Simulation summary

La2Ag2O5 (C2/m)
functional: DFT (PBEsol)
volume: 15 Å^3/atom

gamma''-FeN
functional: r2SCAN meta-GGA
volume: 9 Å^3/atom
experiment: volume = 9.99 Å³/atom (diffraction)

Y2ScAlO6 (R-3)
functional: r2SCAN meta-GGA
volume: 11 Å^3/atom

InGa5Sb3Bi2As (Pmm2)
functional: r2SCAN meta-GGA
volume: 30 Å^3/atom

TiNbCo2Pt2Al2 (C222)
functional: MACE-MPA-0 (machine-learned potential)
volume: 14 Å^3/atom

Sc4Ti4SiGe3 (I4mm)
functional: r2SCAN meta-GGA
volume: 18 Å^3/atom

SrAu2AgZn2 (P-3m1)
functional: optB88-vdW
volume: 21 Å^3/atom

Sc4Co6InGa (P-3m1)
functional: DFT (PBEsol)
volume: 14 Å^3/atom

WCo4Al (P-3m1)
functional: EAM (force field)
volume: 13 Å^3/atom

As5P (Aem2)
functional: PET-MAD-S 1.6+D3(BJ) (machine-learned potential)
remark: doubtful: it relaxed to a cell whose proportions differ from the given one's by over 8%
volume: 23 Å^3/atom

MnCoCuNi (Pmmm)
functional: r2SCAN meta-GGA
remark: doubtful
volume: 12 Å^3/atom

HfZr4In (P2/m)
functional: PET-OMat-S (machine-learned potential)
volume: 23 Å^3/atom

Al4Ga2PN5 (C2)
functional: PET-OMAD-S (machine-learned potential)
volume: 10 Å^3/atom

Co8Fe4SiGe3 (Pm-3m)
functional: DFT (PBEsol)
volume: 11 Å^3/atom

TaNb2Mo2W6 (Cm)
functional: MACE-MPA-0 (machine-learned potential)
volume: 17 Å^3/atom

Li2CaI4 (C2/m)
functional: HSE06 hybrid DFT
volume: 37 Å^3/atom